First-principles data

Formula & Symmetry & Case & Functional & Remark & Result & expt. \\
\hline
rhombohedral ZnNiO2 & R-3m & - & PET-OMat corrected by r²SCAN+U, by classical dynamics & an upper limit & log10 of O's tracer diffusion coefficient (or its upper limit) at 1200 K with 2% of its sites empty, in dynamics under a potential corrected by DFT -8.45 cm²/s; log ionic conductivity of O (or its upper limit) at 1200 K with 2% of its sites empty -2.97 log₁₀ of S/cm & - \\
hexagonal Zr5As3O & P63/mcm & - & PBEsol & - & volume 17 Å³/atom & - \\
Y7Cu16TaO32 & C2 & - & r²SCANh & the magnetic order is undecided & net moment 0.0 μB/atom & - \\
Ca5Sc2O8 & C2/m & - & PBE0 & - & volume 14 Å³/atom & - \\
triclinic Ga16RhSn6SbO40 & P1 & - & r²SCANh & - & calculated band gap 2.3 eV & - \\
monoclinic DyRuSi2 & P21/m & - & r2SCAN & - & bulk modulus 142 GPa & - \\
monoclinic Ru6PdPt6Cu3Au5 & Cm & - & r2SCAN & - & energy of formation 0.0 eV/atom & - \\
orthorhombic KGe2SiP3 & Pmc21 & - & HSE06 & - & calculated least direct gap 2.20 eV; calculated band gap with spin-orbit coupling 2.19 eV & - \\
AgMg31Ti7NbN32 & P1 & - & r²SCANh & - & calculated band gap 2.1 eV & - \\
monoclinic thallium(I) trithiocarbonate & C2/c & - & evGW0 from r²SCAN & - & least direct gap by evGW0 2.89 eV & - \\
hexagonal KBeP & P63/mmc & - & r2SCAN & - & volume 21 Å³/atom & - \\
CsPd5AlS2 & P4/mmm & - & r2SCAN & - & volume 19 Å³/atom & - \\
hexagonal barium zirconate & P63/mmc & - & HSE06 & - & calculated band gap 4.6 eV & BaZrO3 (Pm-3m): band gap = 5.02 eV (powder, diffuse reflectance) \\
Ba2NiPt2 & P-3m1 & (0001) surface & r2SCAN & - & work function 2.6 eV & - \\
orthorhombic ZnSnGeO5 & Pnnm & - & r2SCAN & - & volume 14 Å³/atom & - \\
tetragonal WPtAg & P4/nmm & - & PBEsol & - & energy of formation -0.1 eV/atom & - \\
tetragonal CsAlSi & P4/nmm & - & r2SCAN & - & bulk modulus 17 GPa & - \\
Cd15PbGe8Si8P32 & P-4 & - & r²SCANh & - & energy of formation -0.2 eV/atom & - \\
HgTiO3 & R-3c & - & r2SCAN & - & volume 11 Å³/atom & - \\
monoclinic AgPdF4 & C2/m & - & r2SCAN & - & shear modulus 12 GPa; Young's modulus 33 GPa & - \\
trigonal Sr3MnGe2O9 & P-3m1 & - & r2SCAN & - & net moment 0.0 μB/atom & - \\
HfMoCo2Si2 & Pmn21 & - & RPBE & - & adsorption energy of H by RPBE -0.89 eV & - \\
HfTaSe4 & P2/m & - & r²SCAN+rVV10 & - & energy of formation -1.2 eV/atom & - \\
tetragonal MgZr2Cu2 & P4/mbm & - & r2SCAN & - & shear modulus 34 GPa; Young's modulus 92 GPa & - \\